HSEsol run on Sr₂AlGeBi (#11) finished: calculated band gap = 0.00 eV
HSE06 run on VZnLa₂O₆ (#148), (112̄0)-oriented surface, 11.1-Å-thick slab finished: calculated band gap = 2.44 eV
rev-vdW-DF2 run on TaAlSe₃S (#12) finished: calculated band gap = 0.00 eV
DSH run on Be₂CdS₃ (#9) finished: calculated band gap = 4.42 eV
HSE06 run on Zn₂Pt₃ (#166) finished: calculated band gap = 0.00 eV
HSE06 run on GaTa₂Hf₂Si (#5) finished: calculated band gap = 0.00 eV
TPSS run on platinum disulfide (#61), two-dimensional (2D) nanosheet, 2 monolayers finished: calculated band gap = 1.67 eV [lab value: PtS2 (1T layered, P-3m1): band gap = 1.03 eV (few layers, film, 3.8 nm, 77 K, STS)]
BEEF-vdW run on ordered Ni₃In₀.₅Al₀.₅ (#123) finished: calculated band gap = 0.00 eV
r2SCAN run on CoAgAl2 (P-3m1), (10-10) surface, 9.8 Å film finished: calculated band gap = 0.00 eV
GW (G0W0@r²SCAN) run on GaAl2As3 (P63mc), (10-10) surface, 6.9 Å film finished: calculated band gap = 2.49 eV
WC run on Sc2Te3 (P21/m), (010) surface, 8.1 Å film finished: calculated band gap = 1.09 eV
PBEsol run on HfLi₂K₂Se₄ (#12), (0 1 0)-oriented surface, 6.0-Å-thick slab finished: calculated band gap = 0.48 eV
PBEsol run on Zr2GaS4 (P2/m) finished: calculated band gap = 0.00 eV
HSE03 run on La3NTeSe (P21/m), (110) surface, 3.8 Å film (remark: doubtful: the gap is so narrow that the bands may be crossed or inverted) finished: calculated band gap = 0.04 eV
evGW0@r²SCAN run on InAg₂AsSe₄ (#39) finished: calculated band gap = 1.88 eV
HSE06 run on ordered Hf₃.₅Ti₀.₅Mo₃ (#6) finished: calculated band gap = 0.00 eV
r2SCAN run on CrZr₂N₃ (#71), (0 0 1)-oriented surface, 9.3-Å-thick slab finished: calculated band gap = 0.00 eV
HSE06 run on Al₄IrBa (#51) finished: calculated band gap = 0.00 eV
vdW-DF3-opt1 run on Ba₄AsBr₅ (#71), (1 0 0)-oriented surface, 4.9-Å-thick slab finished: calculated band gap = 1.63 eV
HLE17 run on ZrTaN3 (Pnma), (001) surface, 12.0 Å film finished: calculated band gap = 0.54 eV
HSE06 run on Ni₇TaAs₂ (#139), (1 0 0)-oriented surface, 7.3-Å-thick slab finished: calculated band gap = 0.00 eV
r2SCAN run on HfNbMn2 (P4/mmm), (110) surface, 6.5 Å film finished: calculated band gap = 0.00 eV
r2SCAN run on Cd₂PbRb₂Se₄ (#12) finished: calculated band gap = 1.63 eV
HISS run on CoPd₂K₂S₄ (#69), (1 1 0)-oriented surface, 10.5-Å-thick slab finished: calculated band gap = 1.49 eV